At the PBEsol0 level, Na_In in monoclinic indium niobate (1 in 4) shows a theoretical largest energy gap near the Fermi level of 3.194 eV, a theoretical HOMO-LUMO energy gap ΔEHL of 0.451 eV, a total spin magnetic moment of the cell of 2 μ_B and a maximum local spin moment of 0.429 μ_B.
According to HSE, Cu_Si in thortveitite (scandium disilicate) (25% Cu) has a theoretical largest energy gap near the Fermi level of 3.326 eV, a theoretical HOMO-LUMO energy gap ΔEHL of 1.442 eV, a total spin magnetic moment of the cell of 2.996 μ_B and a maximum local spin moment of 1.133 μ_B.
According to B1WC, monoclinic lanthanum vanadate has a theoretical largest energy gap near the Fermi level of 5.130 eV and a theoretical HOMO-LUMO energy gap ΔEHL of 5.130 eV. Experiment gives it a band gap of 3.5 eV (monoclinic monazite, powder).
At the GGA-PBEsol level, Ru_Nb (site 1 of 2) in triclinic bismuth niobate (1 in 4) (remark: doubtful) shows a theoretical largest energy gap near the Fermi level of 0.824 eV. In the lab, undoped BiNbO4 (P-1) shows a band gap of 3.36 eV (powder, diffuse reflectance).
According to LDA, ordered AlAs0.25Sb0.75 [P3m1] has a theoretical largest energy gap near the Fermi level of 0.211 eV and a theoretical HOMO-LUMO energy gap ΔEHL of 0.211 eV.
At the r²SCANh level, MgCu2SiSSe3 [Cm] shows a theoretical largest energy gap near the Fermi level of 2.144 eV and a theoretical HOMO-LUMO energy gap ΔEHL of 2.144 eV.
According to HISS, P_As in a sheet of GeAsSe (1 in 12) has a theoretical largest energy gap near the Fermi level of 1.859 eV and a theoretical HOMO-LUMO energy gap ΔEHL of 1.859 eV.
At the HSE06+D3(BJ) level, a neutral Te vacancy (site 1 of 3) in SbGaTe3 [P-1] (30-atom cell) shows a theoretical largest energy gap near the Fermi level of 0.793 eV and a theoretical HOMO-LUMO energy gap ΔEHL of 0.793 eV.